With r2SCANh, we obtain for BaHgSe2 in Pca2_1, No. 29 a volume per atom of 32.5 Å³ per atom. When BaHgSe2 (Pmc21) is measured, the volume is 30.76 Å³/atom (153 K, diffraction). Calculations on beryllium metaphosphate in C2/m, No. 12 with r2SCAN+rVV10 yield a volume per atom of 15.3 Å³ per atom. Experimentally, BeP2O6 (P21/c) has a volume of 11.51 Å³/atom (diffraction). Calculations on KSrRh3PtBi4 in Pm, No. 6 with r2SCAN+rVV10 yield a volume per atom of 24.3 Å³ per atom. With r²SCAN, we obtain for Ni5Zn3Ga2 in R-3m a volume per atom of 11.7 Å³ per atom. Calculations on Ta4WNi15 in I4/m with r²SCAN yield a volume per atom of 11.9 Å³ per atom. Calculations on Si6Se in Pmma, No. 51 with r2SCAN+rVV10 yield a volume per atom of 21.2 Å³ per atom. With r²SCAN, we obtain for Hf2BN in R3m, No. 160 a volume per atom of 12.4 Å³ per atom. Calculations on Cs2RbPb4CuF12 in C2/m, No. 12 with PBE0 yield a volume per atom of 20.7 Å³ per atom. With r2SCAN+rVV10, we obtain for Ag3NbS4 in P-43m a volume per atom of 26.8 Å³ per atom. With r²SCAN, we obtain for (NH4)3NaSn4F12 in P1, No. 1 a volume per atom of 12.0 Å³ per atom. Calculations on Pd2Cd2Al in I4/mmm, No. 139 with r²SCAN yield a volume per atom of 16.6 Å³ per atom. Calculations on Ba3Ta3O10 in Cmmm, No. 65 with r²SCAN yield a volume per atom of 15.4 Å³ per atom. Calculations on TaTeSe in Cm with r2SCAN+D4 yield a volume per atom of 24.7 Å³ per atom. Calculations on GdGe39AsTe7Se32 in P1 with r²SCAN yield a volume per atom of 25.4 Å³ per atom. With PBEsol, we obtain for rock-salt HfC in Fm-3m a volume per atom of 12.2 Å³ per atom. With r²SCAN, we obtain for Ti13Ir8Sn3O4 in R-3m, No. 166 a volume per atom of 14.4 Å³ per atom. Calculations on potassium tetratitanate in P-3c1, No. 165 with r2SCAN+rVV10 yield a volume per atom of 12.8 Å³ per atom. With r2SCAN+rVV10, we obtain for EuICl in Pmmn a volume per atom of 39.3 Å³ per atom. With r²SCAN, we obtain for Nd2GaIrO6 in P2_1/c, No. 14 a volume per atom of 12.0 Å³ per atom. With r²SCAN, we obtain for Ni2Al5Ge in P2_1/m, No. 11 a volume per atom of 14.4 Å³ per atom. Calculations on Au4Ga3Sn3 in P3m1, No. 156 with r²SCAN yield a volume per atom of 21.5 Å³ per atom. With r2SCAN+rVV10, we obtain for thallium magnesium fluoride in Fd-3m, No. 227 a volume per atom of 14.7 Å³ per atom. Calculations on CuAg5Zn4Ga2 in Pmm2, No. 25 with r²SCAN yield a volume per atom of 15.5 Å³ per atom. Calculations on BaMgGa in P4/nmm with r²SCAN yield a volume per atom of 30.6 Å³ per atom.